compound & space group & system & experiment & theory & remark & result \\
\hline
intermetallic Zr2ZnGa & P4/mmm & - & - & DFT (LDA) & - & computed electronic band gap 0.00 eV \\
ordered Sn0.25Si0.375Ge0.375 & Cm & - & - & PET-OMat-S (machine-learned potential) & - & formation energy per atom 0.11 eV per atom \\
CdB & R-3m & - & - & DFT (PBEsol) & - & density of states within about 0.2 eV of the Fermi energy 0.280 states/eV per atom; mean Fermi speed 9.179 10⁵ m/s \\
ilmenite-type zinc metastannate & - & +3.6% uniaxial strain along [0001] & unstrained ZnSnO3 (R-3): optical gap 3.7 eV (at an unstated temperature, by optical absorption) & hybrid DFT (HSE06) & - & computed electronic band gap 3.34 eV \\
intermetallic Rh8CuAu & P4/m & - & - & DFT (r2SCAN) & - & mass density 12.95 g cm⁻³; average nearest-neighbor distance 2.640 angstrom; lattice parameter along the a axis 6.037 angstrom; unit-cell parameter c 3.814 angstrom; average distance between Cu and its 12 nearest neighbours 2.668 angstrom; average distance between Au and its 12 nearest neighbours 2.741 angstrom \\
strontium magnesium cobalt silicide (SrMgCo2Si2) & P-3m1 & - & - & hybrid DFT (HSE06) & doubtful & formation energy per atom -0.32 eV per atom \\
intermetallic Mg2AuCu & P4/mmm & - & - & optB88-vdW & - & formation energy per atom -0.38 eV per atom \\
Al4P2AsSb & Pmm2 & - & - & DFT (r2SCAN) & without LO-TO splitting & highest optical phonon frequency at Γ 404 1/cm \\
In5AlSb4As2 & P3m1 & - & - & r²SCAN50 & - & computed minimum vertical band gap 2.021 eV \\
copper(I) tetraiodomercurate(II) & P-42m & - & - & PET-OMAD-S (machine-learned potential) & - & bulk elastic modulus 22 GPa \\
delta-tungsten mononitride & - & +5.4% shear strain between [1-100] and [11-20] & - & DFT (r2SCAN) & - & lowest zone-centre optic mode frequency (negative when imaginary) 435.3 1/cm \\
half-Heusler LaPtBi & F-43m & - & - & DFT (PBEsol) & - & bulk elastic modulus 89 GPa \\
scandium indium zinc selenide (ScInZnSe3) & Cmcm & +2% biaxial strain in the (010) plane, other dimensions held & - & DFT (r2SCAN) & - & average nearest-neighbor distance 2.648 angstrom; shortest Se–neighbor distance in the first coordination shell 2.428 angstrom; longest Se bond length in the first coordination shell 2.829 angstrom \\
intermetallic SrMgTaPt2 & I-4m2 & - & - & DFT (PBEsol) & - & basal-plane ρλ 14.79 10⁻¹⁶ Ω m²; ρλ along the c-axis 15.55 10⁻¹⁶ Ω m²; Poisson's ratio (Voigt–Reuss–Hill average) 0.392; polycrystalline P-wave velocity 3.645 km s⁻¹; polycrystalline shear wave velocity 1.535 km s⁻¹; Debye temperature from elastic constants 186.9 K \\
strontium carbonate & Imm2 & - & SrCO3 (Pnma): formation enthalpy -1220.1 kJ/mol (298 K) & DFT (r2SCAN) & - & formation energy per atom -2.43 eV per atom \\
intermetallic Cu3Ga & Fm-3m & - & - & DFT (LDA) & - & formation energy per atom -0.10 eV per atom \\
intermetallic TiPdZn2 & Imm2 & - & - & r²SCAN+D3(BJ) & - & average volume per atom 14.2 A^3/atom \\
PbSnSeS & Pmm2 & +3% biaxial strain in the (100) plane & - & r²SCAN+rVV10+SOC & - & ΔE vs. the undeformed cell 12.08 meV atom⁻¹; mean in-plane normal stress in the tension-positive convention 2.180 GPa \\
strontium zinc fluoride (SrZn2F6) & P-31m & -1% uniaxial strain along [1-100] & - & r²SCAN+D3(BJ)-ATM & - & average high-frequency dielectric constant 2.183; orientationally averaged refractive index in the long-wavelength limit 1.478 \\
intermetallic ScLa2Y & I-4m2 & - & - & DFT (r2SCAN) & - & average volume per atom 32.9 A^3/atom \\
strontium aluminum carbide (SrAl2C2) & P-3m1 & - & - & DFT (r2SCAN) & - & average volume per atom 14.1 A^3/atom \\
intermetallic Ni2AuGa & Fm-3m & - & - & BEEF-vdW & - & computed electronic band gap 0.00 eV \\
barium lutetium iron oxide (Ba2LuFeO6) & Fm-3m & - & - & AM05 & not the ground state; doubtful: the gap is so narrow that the bands may be inverted & CBM effective mass 0.65 m0 \\
Mn5Hg2S6Se & Imm2 & - & - & hybrid DFT (HSE06) & not the ground state & maximum local spin moment 4.564 μ_B \\